Computed values

- Br2 I2 Li2 Mg1 (No. 65): HSE06 computed energy gap 4.6 eV
- CaHg(SO4)2 (P-3m1): HSE06 computed energy gap 4.2 eV
- K2 Mg1 Mo4 O16 Zr1 (No. 12): HSE06 computed energy gap 4.6 eV
- B2 Gd1 O6 Sc1 (No. 148): HSE06 computed energy gap 6.4 eV
- SrAl2O4 (strontium monoaluminate) (No. 62): HSE06 computed energy gap 6.2 eV; vs lab value: SrAl2O4 (P21): optical gap = 6.5 eV (onset of fundamental absorption in VUV spectra)
- Al2 Hf1 O5 (No. 63): HSE06 computed energy gap 6.8 eV
- Sr6Si2NCl (Fm-3m): HSE06 computed energy gap 0.5 eV
- Ag5 Mg1 (No. 38): r2SCAN computed energy gap 0.0 eV
- K3NaRu2O8 (C2/c): HSE06 computed energy gap 2.6 eV
- Au5 Ba2 In3 (No. 72): r2SCAN computed energy gap 0.0 eV
- Al1 Au5 In2 (No. 8): HSE06 computed energy gap 0.0 eV
- C3H5N3O5Sr (No. 46): r2SCAN+rVV10 computed energy gap 5.0 eV